DFT results

Q: What does rigid-ion Morse (force field) give for ZrGeO$_{4}$ (Cmmm) (+3% uniaxial strain parallel to [100])?
A: The V/N is 11.2 Å³ per atom.
Measurements on unstrained ZrGeO4 (I41/a) find a volume of 10.41 Å³/atom (diffraction).

Task: estimate the DFT (PBE) result for SrSnO$_{2}$ (P4mm) (remark: doubtful: it relaxed to a cell whose proportions differ from the given one's by over 8%).
Answer: calculated energy gap 1.29 eV

Q: What does DFT (PBEsol) give for NdIr$_{3}$B$_{2}$ (P6/mmm) (-1.2% uniaxial strain parallel to [11-20]) (remark: doubtful: the cell may not be fully relaxed)?
A: The V/N is 13.2 Å³ per atom.

Q: What does DFT-LDA give for Se (C2/m) (at 1.5 GPa) (remark: doubtful)?
A: The electronic DOS in a window of about ±0.2 eV centered on the Fermi energy is 0.234 states/eV per atom.